Computed values

We ran r²SCAN+U on LuFe2HfO6 (Pc) and found that its volume is 11.2 Å³/atom.

When rubidium tetrachloroferrate(III) (I-42m) is calculated with r²SCAN+U, the volume is 33.9 Å³/atom. In the lab, RbFeCl4 (Pnma) shows a volume of 31.08 Å³/atom (293 K, diffraction).